Task: estimate the LDA result for ordered W$_{0.5}$Mo$_{0.5}$O$_3$ in P4mm, #99 (remark: doubtful: the gap is so narrow that the bands may be crossed or inverted).
Answer: theoretical band gap 0.11 eV

Task: estimate the SevenNet-l3i5+D3(BJ) (machine-learned potential) result for ordered In$_{0.75}$Al$_{0.25}$As in P3m1, #156.
Answer: bulk modulus 57 GPa

Q: What does PBEsol give for MgYLuO$_4$ in I4mm, #107?
A: The electron effective mass is 0.51 m_e.

Q: What does LDA give for LaLuNb$_2$O$_8$ in C2, #5?
A: The theoretical band gap is 3.49 eV.

Q: What does PET-OMat-S+D3(BJ) (machine-learned potential) give for LiSrTiH6 in F-43m (-3% uniaxial strain along [111], other dimensions held)?
A: The energy relative to the unstrained cell is 2.410 meV/atom and the uniaxial stress, positive in tension is -2.138 GPa.

Q: What does PBE give for wurtzite AlAs in P63mc?
A: The volume is 23.5 Å³/atom.
In the lab, AlAs (F-43m) shows a volume of 22.67 Å³/atom (diffraction).

Task: estimate the r2SCAN result for MgAlCH in P4/mmm, #123.
Answer: lowest optical phonon at the zone centre (negative if imaginary) 199.3 cm⁻¹

Q: What does LDA give for ordered WS$_{1.5}$Te$_{0.5}$ in Imm2, #44 (remark: doubtful)?
A: The hole mass (harmonic mean over directions) is 1.057 m_e.